Simulation summary

## InPd4Au in #65
HSEsol results
Debye temperature ΘD from the average sound velocity: 261.0 K

## Ta2Nb3Hg in Cmmm
HSE06 results
Debye temperature ΘD from the average sound velocity: 256.2 K

## CrPt2In in P4/mmm
PET-OMat-S (machine-learned potential) results
Debye temperature ΘD from the average sound velocity: 277.2 K

## AuNb in #123
PBEsol results
Debye temperature ΘD from the average sound velocity: 283.4 K

## PbMnF6 in #2, same cell size and shape as MnSnF6
PBEsol results
Debye temperature ΘD from the average sound velocity: 191.8 K

## ordered Sc0.25In0.25Al0.5N in #12
r²SCAN results
Debye temperature ΘD from the average sound velocity: 796.7 K

## Ti3Se in #63
PBEsol results
Debye temperature ΘD from the average sound velocity: 439.7 K

## Be3CdS3Se in #25
PBEsol results
Debye temperature ΘD from the average sound velocity: 429.8 K

## Sr2PI in #166
HSE06 results
Debye temperature ΘD from the average sound velocity: 219.9 K

## RuO2 in C2/m
PBEsol results
Debye temperature ΘD from the average sound velocity: 461.5 K
lab value: RuO2 (P42/mnm): Debye temperature 544 K (single crystal, calorimetric, T^3 term of specific heat down to 2 K)

## ordered Mg0.25Hg0.5Zn0.25Te in #115
PBEsol results
Debye temperature ΘD from the average sound velocity: 159.4 K

## BeHg3S2Se2 in #35
r²SCAN results
Debye temperature ΘD from the average sound velocity: 195.6 K